Computed values

Crystal	Space group	System	lab value	Theory	n_BSE(589 nm)
BaIn2O4	P21/m	+1.6% biaxial strain in the (100) plane	-	HSE06+BSE	2.101
SZn	P3m1	-	SZn (F-43m): refractive index = 2.37 (at 589 nm)	G0W0+BSE	2.544
Cl6In2PbZn	R-3	on the lattice of In2PbMnCl6	-	HSE06+BSE	2.345
YGaO3	P4mm	-	-	HSE06+BSE	2.074
zinc blende MgSe	F-43m	-	MgSe (phase not stated): refractive index = 2.42 (at 589 nm)	HSE06+BSE	2.459
HfLu2O6Sr	R-3	on the lattice of SrLa2HfO6	-	HSE06+BSE	2.070
B3Ga4N7	R3	-	-	HSE06+BSE	2.320
argyrodite ClLi6PS5	-	-	-	HSE06+BSE	2.024